Computed values

1. orthorhombic Pt₈TaZr (Cmmm): r2SCAN volume per atom 16.0 Å3/atom
2. rock-salt PbTe (Fm-3m): GFN1-xTB (tight binding) volume per atom 30.2 Å3/atom [experiment: volume = 29.18 Å³/atom (diffraction)]
3. tetragonal triniobium aluminide (P4/mmm): PET-OMat-S (machine-learned potential) volume per atom 17.7 Å3/atom
4. rhombohedral Ga₅N₄Sb (R3m): GFN1-xTB (tight binding) volume per atom 14.9 Å3/atom
5. SiO2 (P6222): r2SCAN volume per atom 13.6 Å3/atom [experiment: volume = 13.23 Å³/atom (diffraction)]
6. monoclinic F₅LuNi (C2/c): PET-OMat-S (machine-learned potential) volume per atom 14.0 Å3/atom
7. hexagonal niobium(V) chloride (P6₃/mmc): HSE06+D3 (remark: doubtful: two programs disagree under rev-vdW-DF2) volume per atom 32.5 Å3/atom [experiment: NbCl5 (C2/m): volume = 26.88 Å³/atom (diffraction)]
8. tetragonal mercury(I) bromide (I4/mmm): rev-vdW-DF2 volume per atom 30.9 Å3/atom [experiment: volume = 30.00 Å³/atom (diffraction)]
9. rhombohedral ordered Mg₀.₈Zn₀.₂Te (R3̄m): PET-MAD-S 1.6 (machine-learned potential) volume per atom 25.9 Å3/atom
10. tetragonal As₄BeSi₂Sn (I4̄): PBEsol volume per atom 22.1 Å3/atom
11. Mn3Pd5 (P2/m): MACE-MPA-0 (machine-learned potential) volume per atom 15.4 Å3/atom
12. Pt2Ga2Sn (P-3m1): PET-OMat-S (machine-learned potential) volume per atom 18.8 Å3/atom
13. monoclinic ordered MgSi₀.₅Ge₀.₅O₃ (C2/m): HSE06 volume per atom 8.6 Å3/atom
14. trigonal MnN₂Se₂ (P3̄m1): rev-vdW-DF2 volume per atom 20.6 Å3/atom
15. In3Al2BP6 (P3m1), at 3 GPa: GFN1-xTB (tight binding) volume per atom 21.6 Å3/atom
16. monoclinic As₂GaIn₅Sb₄ (Cm), (010) biaxial strain, ε = +1%: optPBE-vdW volume per atom 33.9 Å3/atom